Simulation summary

As measured, HfO2 (amorphous) has a band gap of 5.7 eV (electron energy loss spectroscopy). We ran PBE0@PBE on HfO2 (Pca21) and found that its calculated band gap is 6.92 eV.
Measurements on CdSe (P63mc) find an ionisation energy of 6.62 eV (photoemission). When the (101̄0) face of wurtzite CdSe (14.9 Å film) is calculated with PBE+D3(BJ), the ionization energy is 5.66 eV.
When monoclinic Y₂Sc₃InN₆ (No. 6) is calculated with r2SCAN, the electron effective mass is 0.50 electron masses.
Experimentally, CuI (sphalerite, F-43m) has a band gap of 2.95 eV (298 K, direct). When CuI (P3m1) is calculated with PBE+D3(BJ), the calculated widest gap near the Fermi level is 1.628 eV and the calculated gap between filled and empty levels is 1.628 eV.
When a free-standing 2D crystal of rhombohedral CdSiSeTe₂ (No. 160) (1 layer) is calculated with LDA, the formation energy is -0.07 eV per atom.
We ran rev-vdW-DF2 on hexagonal ScAuGe (No. 186) (remark: doubtful: the average over energy may be far from the value at the Fermi level itself, and can even change the other way) and found that its density of states within about 0.4 eV of the Fermi level is 0.403 states/eV per atom.
We ran AM05 on Ta3TiZn2Si2 (Fmm2) and found that its formation energy is -0.26 eV per atom.
When Bi_Te in trigonal Cd₃SSeTe (No. 156) (under -1.5% of biaxial strain in the (0001) plane (on the ordered crystal's own axes), 1 in 4) is calculated with HSE06 (remark: doubtful), the net spin moment of the cell is 0.013 μB and the largest spin moment on one atom is 0.003 μB.
Measurements on TiN (Fm-3m) find a work function of 3.74 eV (approximate value). When the (110) face of rock-salt TiN (No. 225) (6.0 Å film) is calculated with PBEsol, the work function is 3.36 eV.
When V_As⁰ (next to 4 Al) in rhombohedral Ga₂Al₂As₃Sb (No. 160) (32-atom cell) is calculated with PBEsol, the mean outward shift of the defect site's first shell of neighbours is -0.290 Å and the largest shift of a host atom is 0.543 Å.
When Mg_In (next to 1 In and 3 S) in trigonal In₂Ga₂STe₃ (No. 156) (25% Mg) is calculated with r²SCAN+D3(BJ), the mean distance from the doped site to its 4 nearest neighbours is 2.551 Å and the change in volume per atom is -1.626 %.
We ran r2SCAN on Au_Hg (site 2 of 3) in trigonal MgCd₂Hg₃Te₆ (No. 156) (11.1% Au) and found that its lattice constant a is 4.624 Å, its lattice constant c is 22.52 Å, its mean distance from the doped site to its 4 nearest neighbours is 2.734 Å and its change in volume per atom is -1.104 %.
When monoclinic GaAl₅Sb₃As₃ (No. 6) is calculated with SevenNet-l3i5 (machine-learned potential), the shear modulus (Hill average) is 23.10 GPa, the Young's modulus (Hill average) is 61.08 GPa, the highest zone-centre vibration of the computed cell is 328.7 cm⁻¹, the energy of mixing from GaAl5Sb6 and GaAl5As6 in the Pm structure is 35.30 meV/atom, the Poisson's ratio (Hill average) is 0.322 and the Vickers hardness (empirical estimate) is 3.488 GPa.
When the (110) face of tetragonal Co₂ZnSn (No. 123) (6.4 Å film) is calculated with PBEsol, the surface energy is 1.30 J/m².
When the (112̄0) face of rhombohedral Al₂NP (No. 160) (5.2 Å film) is calculated with PBE, the ionization energy is 5.31 eV.
We ran PBEsol on a neutral Ti-on-Ni antisite in TiNiSi2 (Pmmn) (32-atom cell, from the pure elements) and found that its formation energy is 0.59 eV.
We ran PBE on TiNb2Al9 (C2/m) (remark: doubtful: it includes the strain energy of another functional's geometry) and found that its formation energy is -0.41 eV per atom.
We ran PBE+D3(BJ) on P substituting for Se (site 2 of 3) in InGa3TeSe3 (P3m1) (1 in 12) (remark: doubtful: the moment doesn't fit the electron count, so bands are partly filled on this k-mesh) and found that its net spin moment of the cell is 0.556 μB and its largest spin moment on one atom is 0.050 μB.
When BiCrS2Br2 (Pmm2) is calculated with LDA (remark: doubtful: it includes the strain energy of another functional's geometry), the formation energy is -0.70 eV per atom.
When the (100) face of rutile WO₂ (7.5 Å film) is calculated with PBE, the density of states within about 0.2 eV of the Fermi level is 0.370 states/eV per atom.
When YTaO4 (P2/c) is measured, the volume is 12.21 Å³/atom (diffraction). We ran MACE-MPA-0 (machine-learned potential) on monoclinic YTaO₄ (No. 4) and found that its volume is 12.3 Å³ per atom.
When V_H⁰ in trigonal Na₂H (No. 164) (27-atom cell) is calculated with r2SCAN, the mean outward shift of the defect site's first shell of neighbours is 0.059 Å and the largest shift of a host atom is 0.060 Å.
In experiments on Ag (Fm-3m), the shear modulus is 30.3 GPa (fcc), the Young's modulus is 78 GPa, the C11 is 124 GPa (single crystal, 300 K), the C12 is 89.7 GPa (single crystal, 293 K, isothermal), the C44 is 45.5 GPa (fcc, single crystal) and the Poisson's ratio is 0.36 (polycrystalline average). When cubic Ag (No. 225) is calculated with EAM (force field), the shear modulus (Hill average) is 29.83 GPa, the Young's modulus (Hill average) is 81.69 GPa, the elastic constant C11 is 124.7 GPa, the elastic constant C12 is 93.77 GPa, the elastic constant C44 is 46.23 GPa and the Poisson's ratio (Hill average) is 0.369.
We ran PBE on the (010) face of monoclinic Na₂Au₂PbGe (No. 8) (9.3 Å film) and found that its calculated band gap is 0.00 eV.
When the (100) surface of MnP (Pnma) (5.1 Å film) is calculated with PBEsol, the mean distance to the nearest neighbour is 2.272 Å, the distance between the film's outermost nuclei is 4.448 Å and the shortest distance between two atoms is 2.259 Å.
When a sheet of WMoS4 (C2/m) (1 layer) is calculated with PET-MAD-S 1.6+D3(BJ) (machine-learned potential), the formation energy is -0.95 eV per atom.
When the (110) face of c-BP (9.6 Å film) is calculated with WC, the electron affinity is 4.92 eV.
When the (110) face of cubic KBH₄ (No. 216) (7.1 Å film) is calculated with r2SCAN (remark: doubtful: it includes the strain energy of another functional's geometry), the surface energy is 0.26 J/m².
We ran PBE on Sb_Nb in tetragonal NbO₂ (No. 88) (1 in 8) (remark: doubtful: it includes the strain energy of another functional's geometry) and found that its substitution energy is 4.68 eV.
When TiVMnCo (P4mm) is calculated with PBE, the density of states within about 0.2 eV of the Fermi level is 0.822 states/eV per atom, the mean Fermi velocity is 2.359 10⁵ m/s, the spin polarisation near the Fermi level is 53.74 % and the largest spin moment on one atom is 0.801 μB.
We ran rev-vdW-DF2 on the (100) surface of Rb2PdTe2 (Immm) (7.9 Å film) (remark: doubtful: it includes the strain energy of another functional's geometry) and found that its surface energy is 0.63 J/m².
We ran LDA on Ga_Au in cubic Li₂AuGe (No. 216) (1 in 8) (remark: doubtful: the k-mesh, or the interpolation on it, may be too coarse) and found that its density of states within about 0.4 eV of the Fermi level is 0.218 states/eV per atom.